Computed values

According to DFT (r2SCAN), In4Bi in P-3m1 (+1.6% uniaxial strain along [1-100], other dimensions held) has a lowest optical phonon at the zone centre (negative if imaginary) of 15.28 cm⁻¹.

According to MN15, rhombohedral NaAgYInI6 in R3 (+1% isotropic strain within the (0001) plane) has a calculated smallest direct gap of 4.715 eV.

At the DFT (LDA) level, cubic MoP in Fm-3m shows a volume of 14.5 Å³ per atom. In the lab, MoP (P-6m2) shows a volume of 14.35 Å³/atom (diffraction).

At the hybrid DFT (HSE06) level, B11 TiAu in P4/nmm (shear strain of +1.12% between the [110] and [001] directions) shows a lowest optical phonon at the zone centre (negative if imaginary) of 105.8 cm⁻¹.

According to TASK, NbIr3 in Pm-3m has a density of states within about 0.2 eV of the Fermi level of 0.325 states/eV per atom and a mean Fermi velocity of 7.052 10⁵ m/s.

At the DFT (r2SCAN) level, LiVOsPb in F-43m shows a volume of 15.5 Å³ per atom.

According to hybrid DFT (HSE06), tetragonal Cd4SSeTe2 in I-42m (with the lattice vectors of Hg4SSeTe2) has a calculated smallest direct gap of 1.308 eV.

At the DFT (r2SCAN) level, D022 VNi3 in I4/mmm (+1.6% uniaxial strain along [001], other dimensions held) shows a density of states within about 0.2 eV of the Fermi level of 0.645 states/eV per atom, a mean Fermi velocity of 2.854 10⁵ m/s, an energy relative to the unstrained cell of 3.015 meV/atom and a uniaxial stress, positive in tension of 5.293 GPa.

At the HISS level, tetragonal LiHg2TlS4 in I-42m shows a calculated band gap of 1.77 eV.

According to PET-MAD-S 1.6 (machine-learned potential), MgAuZn2 in I4/mmm has a lowest optical phonon at the zone centre (negative if imaginary) of 102.6 cm⁻¹.

According to DFT (r2SCAN), trigonal Sc2HfIr2 in P-3m1 (uniaxial [11-20] strain of +1.5%) has a lowest optical phonon at the zone centre (negative if imaginary) of 118.4 cm⁻¹.

According to r²SCAN+SOC, orthorhombic Sc2Mg in Cmcm has a formation energy of -0.04 eV per atom.

According to DFT-PBEsol, YPdMgGe2 in I-4m2 has a bulk modulus of 98 GPa.

According to DFT (LDA), W2IrRh in P4/mmm has a volume of 14.4 Å³ per atom.

At the DFT-PBEsol level, tetragonal ZrRhPdAl in I-4m2 shows a density of states within about 0.2 eV of the Fermi level of 0.382 states/eV per atom, a mean Fermi velocity of 2.627 10⁵ m/s, a shear modulus (Hill average) of 44.89 GPa, a Young's modulus (Hill average) of 124.3 GPa, an elastic constant C11 of 195.6 GPa and an elastic constant C12 of 169.9 GPa.

At the PBEsol0 level, hexagonal Mg5ZnO6 in P-6m2 (at 2 GPa) shows a calculated smallest direct gap of 5.300 eV.